Crystal  Space group  Case  expt.  Functional  Remark  Result
uranium dinitride  Fm$\bar{3}$m, No. 225  (111) surface, film thickness 18.1 Å  -  LDA+SOC  -  specific surface energy 1.40 J/m^2
CuCoSi  P$\bar{6}$2m, No. 189  -  -  r2SCAN  -  mean atomic volume 11.4 Å^3/atom
Pt$_{2}$AuZn$_{7}$  P3m1, No. 156  -  -  r2SCAN  -  density of states within about 0.2 eV of the Fermi energy 0.281 states/eV per atom
nickel oxide  R$\bar{3}$m, No. 166  rhenium-for-nickel substitution ($\mathrm{Re_{Ni}}$), on 1 of 14 sublattice sites  undoped NiO (R-3m): band gap 4.0 eV (powder, O K-edge x-ray emission and absorption)  HSE06  doubtful: the moment doesn't fit the electron count, so bands are partly filled on this k-mesh  computed maximum bandgap in the neighbourhood of the Fermi energy 1.783 eV; computed occupied-unoccupied gap 0.000 eV; net spin magnetisation per cell 0.750 Bohr magnetons; largest local spin magnetic moment μ$_{spin}$ 1.663 Bohr magnetons
Lu$_{3}$Pd$_{4}$  R$\bar{3}$, No. 148  neutral vacancy on the lutetium sublattice ($\mathrm{V_{Lu}}$), 28-atom supercell, Lu-rich conditions  -  PBEsol  -  ΔE$_{f}$ 3.20 eV
CdSn$_{4}$Te$_{5}$  I4, No. 79  (100) surface, film thickness 9.8 Å  -  PBEsol  -  E$_{vac}$ − E$_{VBM}$ 4.19 eV
CdHgMg$_{3}$Se$_{5}$  Cm, No. 8  -  -  PBEsol  -  mean atomic volume 27.1 Å^3/atom
InAl$_{2}$As$_{3}$  Cc, No. 9  (010) surface, film thickness 18.5 Å  -  HSE03  doubtful: it includes the strain energy of another functional's geometry  specific surface energy 0.66 J/m^2